DFT results

Formula	Space group	System	Method	Computed minimum direct band gap [eV]	experimental value
Pb<sub>4</sub>Ga<sub>4</sub>GeS<sub>12</sub>	P-42<sub>1</sub>c	-	DD-PBE0	3.336	band gap 2.35 eV (optical spectrum)
PbTiSe3	Amm2	on the lattice of PbHfSe3	DFT-HSE06	1.210	-
NaLiV<sub>2</sub>Se<sub>3</sub>S	C2/m	(001)-plane biaxial strain: -1.5%	evGW0@r2SCAN	1.073	-
NaAgGa2Te4	I-42m	-	DFT-HSE06	0.890	-